Calculated properties

| Compound | Symmetry | Case | Method | Remark | Result | lab value |
|---|---|---|---|---|---|---|
| α-GeSe | - | +1% uniaxial strain parallel to [010] | HSE06 | - | computed Eg (direct) 1.488 eV | unstrained GeSe (orthorhombic layered, Pnma): smallest direct gap 1.21 eV (300 K, photoreflectance) |
| Na2LaBiS4 | P2/m | - | LDA | - | computed Eg (direct) 1.982 eV | - |
| BeZn4S3Te2 | #160 | (10-10)-plane biaxial strain: +2%, cell clamped out of plane | HSE06 | - | computed Eg (direct) 1.210 eV; elastic strain energy 7.932 meV atom⁻¹; half-trace of the in-plane stress tensor (compression negative) 2.718 GPa | - |
| Rb2NaInBr4 | P2/m | - | TPSSh | - | computed Eg (direct) 3.848 eV | - |
| Rb2Li2CaZnSe4 | #21 | under +1.12% shear between [010] and [001] | PBEsol+D3(BJ) | - | computed Eg (direct) 2.392 eV | - |
| K2Ag2ThS4 | #12 | - | optB88-vdW | - | computed Eg (direct) 1.518 eV | - |
| MgCdGe2P3As | #1 | - | B1WC | - | computed Eg (direct) 1.898 eV | - |
| Ba2CdH6 | #225 | constrained to the Ba2MgH6 lattice | DD-RSH-CAM | - | computed Eg (direct) 3.044 eV | - |
| Cs4AuI2Cl | #10 | - | HSE06 | - | computed Eg (direct) 4.103 eV | - |
| cubic Na3Sb | #225 | +1% [001] uniaxial strain, lateral dimensions fixed | vdW-DF-cx | - | computed Eg (direct) 0.461 eV | Na3Sb (hexagonal, Na3As type, P63/mmc): band gap 1.1 eV (n-type) |
| CsInBr3 | #44 | biaxially strained by -1.5% in the (001) plane | HSE06 | - | computed Eg (direct) 3.597 eV | - |
| TiRu2Si | Fm-3m | - | r2SCAN+SOC | doubtful: the gap is so narrow that the bands may be crossed or inverted | computed Eg (direct) 0.659 eV | - |